| Formula | Space group | System | Functional | Remark | Result | lab value |
|---|---|---|---|---|---|---|
| cobalt platinum nickel silicide CoPtNi₂Si₄ | P2₁/m, No. 11 | Zn_Si center (next to 2 Co, 3 Ni, 1 Pt and 2 Si), 6.25% Zn-doped | r2SCAN | - | DOS within ~0.4 eV of E_F 0.275 states/eV per atom | - |
| tantalum niobium nitride TaNb₅N₆ | P6̄m2, No. 187 | Ti_Nb center (site 2 of 3), 20% Ti-doped | WC | - | DOS within ~0.4 eV of E_F 0.316 states/eV per atom | - |
| Zn2Al3 | Immm | - | PBE+D3 | - | DOS within ~0.2 eV of E_F 0.356 states/eV per atom | - |
| nickel aluminum gallium silicide Ni₁₂AlGaSi₂ | I4/mmm, No. 139 | - | revTPSS | doubtful | DOS within ~0.4 eV of E_F 0.716 states/eV per atom | - |
| hafnium molybdenum carbide Hf₂Mo₂C₃ | R3m, No. 160 | - | r2SCAN | - | DOS within ~0.4 eV of E_F 0.419 states/eV per atom | - |
| TaMo₃S₆Se₂ | Pm, No. 6 | Moᵢ⁰ center, 24 atoms per supercell | optB88-vdW | doubtful: the cells may differ in a second way, such as a distortion that only some of them made, so their differences needn't come from the stated change | DOS within ~0.4 eV of E_F 0.250 states/eV per atom | - |
| SnSi3SSe7 | P1 | - | PET-MAD-S 1.6 (machine-learned potential) | - | transverse sound velocity v_t of the polycrystalline aggregate 1.941 km/s; θ_D from elastic constants 213.1 K | - |
| (1 0 0)-oriented intermetallic HfWNi₄ surface | C2/m, No. 12 | 7.8 Å thin film | PBEsol | - | nearest-neighbor distance averaged over all atoms 2.501 angstrom; film thickness (nucleus to nucleus) 6.372 angstrom; minimum nearest-neighbour distance 2.441 angstrom | - |
| NbSi2C3 | Cmc21 | - | MACE-MPA-0 (machine-learned potential) | - | atomic volume 11.7 Å³ per atom | - |
| gallium aluminum antimonide GaAlSb₂ | Cm, No. 8 | - | PBE | - | DOS within ~0.2 eV of E_F 0.407 states/eV per atom | - |
| Sn2GeSe6 | C2/m | sheet, 2 layers | r2SCAN+D3(BJ) | - | CBM depth below vacuum 5.53 eV | - |
| rock-salt hafnium nitride | - | - | SevenNet-0 (machine-learned potential) | - | atomic volume 11.7 Å³ per atom | volume 11.53 Å³/atom (diffraction) |
| BaCaPd4As4 | I4/mmm | - | MACE-MPA-0 (machine-learned potential) | - | K_0 49 GPa | - |
| orthorhombic palladium monogermanide | - | - | revPBE | - | calculated energy band gap 0.00 eV | - |
| rock-salt tin arsenide | - | - | PET-OMAD-S (machine-learned potential) | - | K_0 69 GPa | - |
| tungsten molybdenum silicide WMoSi₄ | P2, No. 3 | molybdenum-site vanadium (site 1 of 2), 1 out of 6 | PBEsol | - | a-axis lattice constant 6.551 angstrom; b 4.583 angstrom; lattice parameter c 7.945 angstrom; avg. dopant–NN distance (10 neighbors) 2.577 angstrom; relative change in volume per atom -0.458 % | - |
| NbSiC₂ | R3m, No. 160 | - | optB88-vdW | - | calculated energy band gap 0.00 eV | - |
| zirconium tin sulfide ZrSnS₄ | P2/m, No. 10 | isolated sheet, 1 monolayer | rev-vdW-DF2 | - | valence band maximum below the vacuum level 6.90 eV | - |
| CdZnTe2 | P1 | neutral Cu interstitial, 32-atom cell | r2SCAN | - | largest atomic shift in the host crystal 0.120 angstrom | - |
| HfZrSi₂O₈ | I4̄m2, No. 119 | Ga_Si center (site 2 of 2), 16.7% Ga-doped | WC | doubtful: the moment doesn't fit the electron count, so bands are partly filled on this k-mesh | total spin magnetic moment of the cell 0.747 μ_B; max. atomic spin moment m_s 0.074 μ_B | - |
| tungsten disulfide (WS₂) | - | Mo_W center in a sheet, 1 out of 12 | LDA | - | calculated largest E_g near the Fermi energy 1.724 eV; calculated HOMO-LUMO gap 1.724 eV | - |
| CoCuSi2 | Pmn21 | (010) surface, 5.2 Å film | PBE | - | WF 4.79 eV | - |
| (0 1 0)-oriented Ni₂GeSi surface | P2₁/m, No. 11 | 5.1 Å thin film | PBE | - | γ_surf 1.55 J m⁻² | - |
| (0 1 0)-oriented intermetallic Ca₂GaSn surface | Amm2, No. 38 | 4.5 Å thin film | PBE | - | WF 2.12 eV | - |
| LiAg | P63/mmc | (10-10) surface, 12.7 Å film | PBE | - | DOS within ~0.2 eV of E_F 0.361 states/eV per atom | - |
| TaW3Se4Te4 | P3m1 | neutral Se vacancy (site 3 of 4), 36-atom cell | optB88-vdW | - | DOS within ~0.4 eV of E_F 0.357 states/eV per atom | - |
| Y₂Sc₂Si₂O₉F | P1, No. 1 | closely spaced dopants | HSE03 | - | calculated largest E_g near the Fermi energy 3.485 eV; calculated HOMO-LUMO gap 3.485 eV | - |
| CaGa2GeTe | P63mc | - | PBEsol | - | DOS within ~0.4 eV of E_F 0.113 states/eV per atom | - |
| intermetallic RhCoAl₂ | P4/mmm, No. 123 | V_Co⁰ center, supercell size: 32 atoms, reference: pure elements | MACE-MPA-0 (machine-learned potential) | - | E_form 1.12 eV | - |
| zirconium hafnium tin telluride Zr₂HfSnTe₈ | P2/m, No. 10 | isolated sheet, 1 monolayer | PBE+D3(BJ) | - | DOS within ~0.2 eV of E_F 0.294 states/eV per atom | - |
| ScAlN2 | C2/m | Si substituting for Al (site 2 of 2), 1 in 6 | PBEsol | doubtful: it includes the strain energy of another functional's geometry | substitution energy 1.77 eV | - |
| (0 1 0)-oriented α-gallium surface | - | 7.6 Å thin film | LDA | doubtful: it includes the strain energy of another functional's geometry | γ_surf 1.04 J m⁻² | Ga (Cmce): mean surface energy 0.767 J/m² (283 to 293 K) |